crystal & space group & case & experiment & theory & remark & result \\
\hline
LuBa2Cu3O6 & P4/mmm & - & volume = 14.55 Å³/atom (diffraction) & DFT-r2SCAN & - & atomic volume 14.6 Å^3/atom \\
In4TeSeS2 & P3m1 & - & - & PBE+D3 & doubtful: the gap is so narrow that the bands may be inverted & hole conductivity effective mass (directional harmonic mean) 0.180 mₑ \\
Co-Ag-Zn compound CoAgZn₂ & P4/mmm & +1% biaxial strain in the (001) plane & - & DFT-PBEsol & - & calculated electronic band gap 0.00 eV \\
Hf₂TiNbO₈ (hafnium titanium niobium oxide) & P2/m & on the lattice of Hf2TiVO8 & - & DFT-PBE & - & average nearest-neighbor distance ⟨dNN⟩ 1.999 Å; ⟨d⟩ from the Nb site to its 6 NNs 2.029 Å \\
ordered IrAuGa₁.₅Al₁.₅ & Pm & -1.6% uniaxial strain along [001] & - & DFT (LDA) & - & atomic volume 16.0 Å^3/atom \\
rock-salt VO & Fm-3m & - & formation enthalpy = -431.8 kJ/mol (face-centred cubic, 298 K) & DFT-PBE & not the ground state & formation enthalpy -1.46 eV per atom \\
MgPb & Pmma & +1.5% biaxial strain in the (001) plane & - & DFT-PBEsol & doubtful & D(E) averaged from about 0.2 eV below to about 0.2 eV above EF 0.403 states/eV per atom; energy difference ΔE with respect to the unstrained lattice 3.118 meV/atom \\
ReSSe & P3̄m1 & - & - & PBE+D3(BJ) & - & formation enthalpy -0.26 eV per atom \\
Y-Ru compound Y₃Ru & Pnma & -3% biaxial strain in the (001) plane & - & DFT-PBEsol & - & distance from yttrium to the furthest atom in its first coordination sphere 2.951 Å; lattice strain Δd/d0 of the (001) planes 2.964 % \\
Cu & Fm-3m & - & band gap = 0 eV (a metal, no gap) & rVV10 & - & calculated electronic band gap 0.00 eV \\
ordered Ba₀.₅Sr₀.₅MnO₃ & P6̄m2 & - & - & DFT-PBE & - & maximum atom-resolved spin moment 2.639 μB \\
CdSnBr6 & R3 & - & - & PBE+D3(BJ) & - & atomic volume 31.3 Å^3/atom \\
delta1-MoN & - & - & - & TPSS & - & D(E) averaged from about 0.2 eV below to about 0.2 eV above EF 0.555 states/eV per atom; ⟨vF⟩ 6.285 10⁵ m/s \\
ordered Ta₀.₅Nb₀.₅WSe₄ & Pmm2 & - & - & GFN1-xTB (tight binding) & - & frequency of the lowest Γ-point optical mode (negative values denote imaginary frequencies) 10.79 cm^-1 \\
ordered InSe₀.₅S₀.₅ & R3m & - & - & PBE+D3(BJ) & without LO-TO splitting & highest-frequency Γ mode without LO–TO splitting 264 cm^-1 \\
zinc-blende AlP & F4̄3m & +1.5% biaxial strain in the (001) plane & unstrained AlP (zincblende, F-43m): zone-centre TO phonon = 439.4 cm⁻¹ (single crystal) & PET-OMAD-S (machine-learned potential) & without LO-TO splitting & highest-frequency Γ mode without LO–TO splitting 426 cm^-1 \\
InAlO₃ (indium aluminum oxide) & R3 & - & - & PBEsol+D3 & doubtful: it includes the strain energy of another functional's geometry & formation enthalpy -2.36 eV per atom \\
Y2ScAlN4 & P2/m & - & - & PET-OMAD-S+D3(BJ) (machine-learned potential) & without LO-TO splitting & highest-frequency Γ mode without LO–TO splitting 665 cm^-1 \\
Ga₂NP & P4̄m2 & - & - & PET-MAD-S 1.6 (machine-learned potential) & without LO-TO splitting & highest-frequency Γ mode without LO–TO splitting 512 cm^-1 \\
MgTiO₃ (magnesium titanium oxide) & C2/m & - & MgTiO3 (R-3): volume = 10.25 Å³/atom (diffraction) & DFT-PBEsol & - & atomic volume 10.4 Å^3/atom \\
ZnSc2S4 & - & sheet & - & DFT-PBEsol & doubtful & work function φ 6.49 eV \\
ordered InP₀.₅As₀.₅ & P4̄m2 & +1.5% uniaxial strain along [001] & - & DFT (LDA) & doubtful: the gap is so narrow that the bands may be crossed or inverted & calculated direct band gap 0.039 eV \\
NbMoGe₂Si₂ & F222 & -2.25% uniaxial strain along [100] & - & DFT (LDA) & - & D(E) averaged from about 0.2 eV below to about 0.2 eV above EF 0.457 states/eV per atom; energy difference ΔE with respect to the unstrained lattice 7.679 meV/atom; uniaxial stress (tension positive) -7.696 GPa \\
TaCrN₂ (tantalum chromium nitride) & P4/mmm & +3% biaxial strain in the (001) plane & - & DFT-HSE06 & - & calculated electronic band gap 0.00 eV \\